Computed values

With MACE-MPA-0 (machine-learned potential), we obtain for Ba3O3Sr [R3m, #160] a volume of 31.5 Å³ per atom.

Calculations on S3Ti2V [P6322, #182] with vdW-DF2 yield a volume of 15.8 Å³ per atom.

Calculations on YInAl2 [P4/mmm] with hybrid DFT (HSE06) yield a volume of 20.9 Å³ per atom.

With PET-OMat-S (machine-learned potential), we obtain for CrIr5 [Amm2, #38] a volume of 14.1 Å³ per atom.

With rev-vdW-DF2, we obtain for OsOCl2 [Immm] a volume of 18.4 Å³ per atom.

Calculations on La2PdNi3As4 [P-4m2] with MACE-MPA-0 (machine-learned potential) yield a volume of 17.9 Å³ per atom.

Calculations on HfPtSe8Sn2 [Cm, #8] with HSE06+D3 yield a volume of 25.4 Å³ per atom.

With PET-OMat-S (machine-learned potential), we obtain for CdSe8W2Zn [P2, #3] a volume of 23.1 Å³ per atom.

Calculations on Nb3Se12I [P4/mnc] with HISS yield a volume of 28.5 Å³ per atom. In the lab, it shows a volume of 26.91 Å³/atom (diffraction).

With hybrid DFT (HSE06), we obtain for langasite-type Ga5La3O14Sn a volume of 13.3 Å³ per atom. In experiments on it, the volume is 13.19 Å³/atom (diffraction).

Calculations on Cd2Mg2S3Se [Cm, #8] with DFT (PBEsol) yield a volume of 24.4 Å³ per atom.

With HSE06+D3(BJ), we obtain for BiS2Sb3Se4 [Pm, #6] a volume of 25.1 Å³ per atom.

Calculations on BeHgTe3Zn [Imm2, #44] with hybrid DFT (HSE06) yield a volume of 28.6 Å³ per atom.

With DFT (r2SCAN), we obtain for HfN4Sc3Ti [C2/m, #12] a volume of 12.4 Å³ per atom.

Calculations on K2CuSb [Cmcm] with DFT (PBEsol) yield a volume of 31.5 Å³ per atom.

Calculations on Mo4Os4Ta3V5 [P-43m, #215] with DFT (r2SCAN) yield a volume of 14.8 Å³ per atom.

Calculations on SrLaNiO4 [I4mm] with DFT (r2SCAN) yield a volume of 12.9 Å³ per atom.

With DFT (PBEsol), we obtain for HfS6Sn2Zr [Pmc21, #26] a volume of 22.9 Å³ per atom.

Calculations on MoRh8W3 [Cm, #8] with SevenNet-0 (machine-learned potential) yield a volume of 14.7 Å³ per atom.

Calculations on In4SbTe3 [I4/mmm, #139] with DFT (r2SCAN) yield a volume of 29.6 Å³ per atom.

Calculations on CaNi2In2 [P-1] with PET-OMat-S (machine-learned potential) yield a volume of 20.5 Å³ per atom.

Calculations on Ca2Pd [P-62m, #189] with DFT (r2SCAN) yield a volume of 26.9 Å³ per atom.

Calculations on Zr12Ir2Te3Se [P-6] with DFT (r2SCAN) yield a volume of 21.4 Å³ per atom.

With MACE-MPA-0 (machine-learned potential), we obtain for Ba2BiO6Sn [Fm-3m, #225] a volume of 16.0 Å³ per atom.